Computed values

ZrOTe in P4/nmm, No. 129, (001) surface plane
functional: r2SCAN+rVV10
ionization potential: 5.5 eV

NiNb$_4$Se$_8$ in P6$_3$/mmc, No. 194
functional: r2SCAN+rVV10
largest atomic moment: 1.14 μB
magnetisation: 0.08 T
size of the spin polarisation at Fermi level: 6 %
lead of parallel spins over the best other order: 25 meV per magnetic atom

Sr$_3$Sc$_4$O$_9$ in R3, No. 146
functional: HSEsol
magnetic moment: 0.0 μB/atom

FePt$_2$ in I4/mmm, No. 139, (103) surface plane
functional: DFT-r2SCAN
work function: 5.2 eV

magnesium ditelluride in P$\bar{3}$m1, No. 164
functional: vdW-DF3-opt2
volume: 29 Å³/atom
expt.: MgTe2 (Pa-3): volume = 28.89 Å³/atom (diffraction)

Ga4Al4Zr32CN24 in P-6m2, no spin
functional: DFT-r2SCAN
density: 6.67 g/cm³
cohesive energy: 6.65 eV/atom
states at Fermi level: 0.231 per eV per atom

BaPbO$_2$ in C2/c, No. 15
functional: DFT-HSE06
calculated band gap: 2.5 eV

Ta$_4$Fe$_3$ in P6/mmm, No. 191
functional: r2SCAN+rVV10
magnetic moment: 0.7 μB/atom